First-principles data

- Fe2PtNi in Pmmm: PET-OMat-S (machine-learned potential) volume 12.7 Å³/atom
- Hf2Ta3C5 in C2/m, neutral Ta-on-Hf antisite, 30-atom cell, from the pure elements: r2SCAN (remark: doubtful: it includes the strain energy of another functional's geometry) defect formation enthalpy ΔH_f 0.90 eV
- (0 1 0) BaSrCuO3 surface in Imm2, No. 44, 4.0 Å slab: PBE (remark: doubtful: it includes the strain energy of another functional's geometry) surface energy per unit area 0.77 J/m2
- (10-10) w-boron nitride surface, 6.6 Å slab: revPBE electron affinity (EA) 1.15 eV [experiment: BN (cubic, F-43m): electron affinity -0.3 eV]
- (11-20) Mn2BiAs surface in P-6m2, No. 187, 5.7 Å slab: PBEsol net magnetization 1.61 μB per atom
- ZrTiH2 in Pmmm, neutral H vacancy, 32-atom cell: PBEsol mean outward displacement of first-shell atoms from the defect site -0.073 angstrom, largest atomic shift in the host crystal 0.109 angstrom
- 3R-molybdenum diselenide, atomically thin sheet, 4 ML: rVV10 conduction-band effective mass 0.64 m₀
- HgCd2S2Se in P3m1, In substituting for Cd (next to 1 S and 3 Se), 1 in 8: LDA (remark: doubtful: it includes the strain energy of another functional's geometry) substitution energy E_sub 0.40 eV
- In2AlN2As in Pm, Pb substituting for Al (site 1 of 2), 1 in 4: r2SCAN DOS within ~0.4 eV of E_F 0.110 states/eV per atom
- Bi4Sb2Te9 in C2/m, No. 12: MACE-MPA-0+D3(BJ) (machine-learned potential) (remark: without LO-TO splitting) highest Γ-point phonon frequency 165 1/cm
- stishovite (silica): revPBE computed energy band gap 5.44 eV [experiment: optical gap 8.75 eV (single crystal, 290 K, optical absorption threshold)]
- GeS, sheet: MACE-MPA-0 (machine-learned potential) ω_max(Γ) of the simulation cell 303.4 1/cm
- epsilon-cobalt monosilicide, neutral missing Si atom (VSi), supercell of 32 atoms: PBE largest atomic shift in the host crystal 0.087 angstrom
- (1 0 0) GaAl2P3 surface in I-4m2, No. 119, 5.8 Å slab: PBE E_vac − E_VBM 5.58 eV
- Zn2CdSSe2 in P1, No. 1: PBE+D3 (remark: doubtful: it includes the strain energy of another functional's geometry) ΔH_f -0.74 eV per atom
- LiAuSn2 in P-3m1, No. 164: PET-OMat-S (machine-learned potential) volume 23.3 Å³/atom
- TiNbC2 in P4/mmm, neutral C vacancy (next to 4 Nb and 2 Ti), 32-atom cell: r2SCAN DOS within ~0.4 eV of E_F 0.279 states/eV per atom
- Ge2SSe in Pmc21, No. 26, atomically thin sheet, 2 ML: HSE06@PBE (remark: doubtful) electron affinity (EA) 3.37 eV
- MnNiTi2O6 in R3, No. 146: HSE06 (remark: not the ground state) computed energy band gap 2.77 eV
- wurtzite zinc sulfide in P63mc, No. 186, P-on-S substitution (PS), 5.56% P substitution: PBEsol computed width of the largest electronic gap close to E_F 1.748 eV, computed HOMO-LUMO energy gap ΔE_HL 0.000 eV [experiment: undoped ZnS (2H, P63mc): band gap 3.91 eV (2 K, gap at Gamma)]
- (0 1 0) Bi2Sb2Se3Te3 surface in C2/m, No. 12, 4.2 Å slab: LDA (remark: doubtful: it includes the strain energy of another functional's geometry) surface energy per unit area 0.47 J/m2
- VTaNbC3 in P3m1, neutral V vacancy, 24-atom cell: WC DOS within ~0.4 eV of E_F 0.331 states/eV per atom
- rock-salt yttrium nitride in Fm-3m, No. 225: WC bulk modulus B 170 GPa
- potassium tetrachloroaurate (KAuCl4) in P21/c, No. 14, neutral native Au interstitial (Au_i), supercell of 24 atoms: PBE (remark: doubtful) cell spin magnetic moment 0.998 μB, maximum local spin moment 0.391 μB